DFT results

Formula, Symmetry, System, experiment, Theory, Remark, Result
tetragonal Be₂K₃P₂F, I4/mmm, -, -, r2SCAN+rVV10, -, theoretical density 2.29 g/cm³; cohesive energy (E_coh) 3.42 eV/atom
trigonal Ti₃Zr₃B₂S₄, P3m1, -, -, r2SCAN, -, atomic volume 15.4 Å³ per atom
LuHBr2, P63/mmc, -, -, r2SCAN+rVV10, -, theoretical density 6.68 g/cm³
Cu3(SeO3)2Cl2, C2/m, -, "volume 15.19 Å³/atom (292 K, diffraction)", r2SCAN+rVV10, -, atomic volume 15.0 Å³ per atom
monoclinic Li₂VPO₄F₂, C2, -, -, r2SCAN+U, the magnetic order is undecided, "maximum local moment m_max 1.56 μ_B; magnetisation μ_0M 0.00 T; lowest energy among non-FM spin configurations, referenced to FM 0.0 meV per magnetic atom"
trigonal ReK₂F₆, P3̄m1, -, -, r2SCAN+rVV10, -, theoretical density 4.84 g/cm³; formation energy with respect to competing phases -54 meV atom⁻¹; cohesive energy (E_coh) 4.49 eV/atom
triclinic AlBSO₆, P1, -, -, HSE06, -, theoretical bandgap 7.48 eV
tetragonal AlTlF₄, P4/mbm, -, -, HSE06, -, theoretical bandgap 5.42 eV
monoclinic FeMnF₅, C2, transition: Curie, -, "r2SCAN+U fit to orders, mean field", -, T_C^MFA (total-energy mapping) 422 K
monoclinic IrPt₂Si, C2/m, no spin, -, r2SCAN, -, theoretical density 17.54 g/cm³; cohesive energy (E_coh) 6.23 eV/atom; density of states at the Fermi energy 0.524 per eV per atom
monoclinic Ti₂HfKO₆, P2₁, -, -, r2SCAN+U, the magnetic order is undecided, "maximum local moment m_max 0.62 μ_B; magnetisation μ_0M 0.00 T; lowest energy among non-FM spin configurations, referenced to FM 0.0 meV per magnetic atom"
cubic Mg₂Lu, Fd3̄m, -, -, r2SCAN, -, enthalpy of formation -0.04 eV/atom